Simulation summary

ordered CaS0.2Se0.8 [Immm] by r2SCAN => density 3.568 g/cm³, mean nearest-neighbour (NN) spacing 2.924 Å, a-axis lattice constant 4.160 Å, lattice constant b 5.892 Å, c-axis lattice parameter 20.82 Å, average of the 6 shortest interatomic distances from the Ca site 2.944 Å
Ta2CSe2 [R-3m] by r²SCAN+D3(BJ) => density 10.21 g/cm³, mean nearest-neighbour (NN) spacing 2.383 Å, a-axis lattice constant 3.319 Å, c-axis lattice parameter 27.18 Å, average of the 3 shortest interatomic distances from the Ta site 2.234 Å
Ba2RhTaO6 [Fm-3m] by LDA (remark: doubtful) => directionally averaged hole effective mass (harmonic mean) 1.947 m0
MgCd2STe2 [C2] by PET-OMat-S (machine-learned potential) (remark: doubtful) => wavenumber of the lowest-lying optical phonon at the Brillouin zone centre (negative if imaginary) 28.25 1/cm
PS [C2/c], under an applied pressure of 1 GPa by rVV10 => mean atomic volume 22.1 A^3/atom [measured: PS (C2/c) at ambient pressure: volume = 23.57 Å³/atom (diffraction)]
BaAuAs2 [Cmcm] by LDA => DOS near EF (about ±0.2 eV) 0.370 states/eV per atom
Ni2PtMn [P4/mmm], on the lattice of Ni2PtPd by PBEsol+DMFT => maximum dynamically screened moment of a d shell in the paramagnetic state 3.778 μB, max. instantaneous d moment 3.901 μB
Pt2AuCu5 [I4/mmm] by PBEsol => mean atomic volume 13.1 A^3/atom